Simulation summary

At the DFT-PBEsol level, neutral antisite Si on the Pt sublattice in tetragonal diplatinum silicide (24-site supercell) shows an average DOS within approximately ±0.4 eV of the Fermi level of 0.364 states/eV per atom. At the DFT (r2SCAN) level, GeBi2Se4 (space group R3m) shows a calculated Eg^dir of 0.399 eV. According to DFT (r2SCAN), a neutral vacant C site (next to 1 Nb and 3 Si) in NbSiC2 (space group R3m) (28-atom supercell, referenced to the pure elements) has an E_form of 1.7 eV. At the DFT-PBE level, the MoWTa(100) surface (space group Fmm2) (4.8 Å slab) shows an average DOS within approximately ±0.2 eV of the Fermi level of 1.400 states/eV per atom. At the r2SCAN+D3(BJ)-ATM+SOC level, a free-standing 2D crystal of TaSe2 (tantalum diselenide) (space group P63/mmc) (3 monolayers) shows a calculated energy band gap of 0.0 eV. Measurements on bulk TaSe2 (2H, P63/mmc) find a band gap of 0 eV (a metal, no gap). According to PW91, an As atom occupying a S lattice site in ordered CdS0.5Se0.5 (space group R-3m) (As doping level: 12.5%) (remark: doubtful: the average over energy may be far from the value at the Fermi level itself, and can even change the other way) has an average DOS within approximately ±0.4 eV of the Fermi level of 0.183 states/eV per atom. At the DFT (LDA) level, the (110) surface plane of In (indium) (space group I4/mmm) (14.6 Å slab) shows a work function Φ of 4.0 eV. When In (I4/mmm) is measured, the work function is 4.12 eV. At the PET-MAD-S 1.6 (machine-learned potential) level, wurtzite indium nitride shows an atomic volume of 16 Å^3/atom. Measurements on InN (P63mc) find a volume of 15.39 Å³/atom (diffraction). According to DFT (LDA), a free-standing 2D crystal of GeBi2Te4 (space group R-3m) (2 monolayers) has an E_vac − E_CBM of 4.5 eV. At the DFT-PBE level, the epsilon-dititanium nitride(001) surface (4.5 Å slab) shows an average DOS within approximately ±0.2 eV of the Fermi level of 1.082 states/eV per atom. At the DFT (LDA) level, Y7LaO8H8 (space group P4mm) (remark: doubtful: it includes the strain energy of another functional's geometry) shows a ΔEf of -2.6 eV/atom. At the PBE+D3(BJ) level, a free-standing 2D crystal of MoSeTe (space group P21/m) (layer count 1) shows a work function Φ of 4.7 eV. According to DFT (LDA), a neutral vacant Se site (site 1 of 3) in ZrHf2Se6 (space group P-3m1) (36-site supercell) (remark: doubtful: the moment doesn't fit the electron count, so bands are partly filled on this k-mesh) has a total spin moment ms of the cell of 1.192 μB and a maximum local spin moment of 0.264 μB. According to DFT (r2SCAN), ZrHf5N6 (space group P2/m) has a lattice constant a of 5.551 angstrom, a lattice parameter b of 3.194 angstrom, a lattice parameter c of 7.841 angstrom and a β angle of the conventional unit cell of 90.11 °. At the EAM (force field) level, the hcp copper(0001) surface (8.3 Å slab) shows a surface energy of 1.2 J m⁻². Measurements on Cu (Fm-3m) find a mean surface energy of 1.67 J/m² (near melting point). At the WC level, VNbBi2O8 (space group I-4m2) shows a harmonic mean of the directional hole effective masses of 0.681 m0. At the optB88-vdW level, Hf2SSeTe2 (space group P3m1) (remark: doubtful: the average over energy may be far from the value at the Fermi level itself, and can even change the other way) shows an average DOS within approximately ±0.4 eV of the Fermi level of 0.385 states/eV per atom. At the RPBE level, the vacancy-ordered double perovskite cesium hexabromostannate(111) surface (space group Fm-3m) (18.7 Å slab) (remark: doubtful: it includes the strain energy of another functional's geometry) shows a surface energy of 0.0 J m⁻². At the DFT-PBEsol level, the (101) surface plane of Bi2O2Se (bismuth oxyselenide) (space group I4/mmm) (11.2 Å slab) shows an ionization energy of 4.4 eV. Measurements on Bi2O2Se (I4/mmm) find an ionisation energy of 5.1 eV (n-type, valence band level). At the optB88-vdW level, the Ir2B3(100) surface (space group C2/m) (15.7 Å slab) shows a work function Φ of 5.3 eV. According to DFT-PBEsol, Sc2AgNaSe4 (space group P4/mmm) has an atomic volume of 21 Å^3/atom. According to DFT-PBE, the zincblende niobium nitride(110) surface (8.4 Å slab) has an average nearest-neighbor distance of 1.982 angstrom, a slab thickness between the outermost nuclei of 7.207 angstrom and a minimum atomic pair distance r_min of 1.947 angstrom. According to PBE+D3(BJ), a free-standing 2D crystal of 1T-platinum diselenide (5 monolayers) has a calculated energy band gap of 0.0 eV. Experiment gives PtSe2 (layered 1T, P-3m1) a band gap of 0.6 eV (few layers, 2 layers, scanning tunneling spectroscopy). At the DFT (r2SCAN) level, a neutral vacant Ge site (site 1 of 2) in GeSi2N4 (space group Pm) (28-atom supercell, referenced to the pure elements) (remark: doubtful: it includes the strain energy of another functional's geometry) shows an E_form of 8.8 eV. According to DFT-PBE, a neutral O vacancy (site 3 of 3) in Si2GeO6 (space group C2) (54-atom cell) has an average outward breathing displacement of the defect's nearest neighbours of -0.318 angstrom and a largest host-atom relaxation distance of 0.553 angstrom. According to SevenNet-l3i5 (machine-learned potential), the (11-20) surface plane of KYF4 (potassium yttrium tetrafluoride) (space group R-3m) (10.1 Å slab) has a surface energy of 0.4 J m⁻². At the HSE06+D3(BJ) level, beta-silicon carbide shows a calculated max. energy gap near EF of 2.266 eV and a calculated energy separation between the highest filled and lowest empty states of 2.266 eV. Measurements on SiC (F-43m) find a band gap of 2.36 eV (3C, approximate). According to DFT (r2SCAN), a neutral vacant Pb site (site 2 of 3) in SnPb6Se7 (space group I4/mmm) (28-atom supercell, referenced to the pure elements) (remark: doubtful: it includes the strain energy of another functional's geometry) has an E_form of 2.6 eV. At the DFT-PBE level, tetragonal strontium titanate shows a lattice constant a of 5.564 angstrom, a lattice parameter c of 7.904 angstrom, a ρ_calc of 4.980 g/cc, an average nearest-neighbor distance of 2.114 angstrom and a minimum atomic pair distance r_min of 1.974 angstrom. As measured, it has a = 5.507, c = 7.796 Å (50 K). As measured, SrTiO3 (Pm-3m) has a density of 5.12 g/cm³ (293 K). According to DFT-PBE, a neutral vacant Cr site in ZnCr2O4 (zinc chromite) (space group I41/amd) (28-site supercell) has an average outward breathing displacement of the defect's nearest neighbours of 0.179 angstrom and a largest host-atom relaxation distance of 0.250 angstrom. At the DFT-PBEsol level, a B atom occupying a C lattice site (site 1 of 4) in ZrHf6C4N3 (space group R3m) (B doping level: 8.33%) shows a lattice constant a of 3.242 angstrom, a lattice parameter c of 55.45 angstrom, an average nearest-neighbor distance at the 6-coordinate dopant site of 2.320 angstrom and a relative change in mean atomic volume of 0.483 %. At the DFT-PBE level, a neutral Hf vacancy in HfGeO4 (space group I41/a) (24-atom cell, from the pure elements) shows an E_form of 15.3 eV.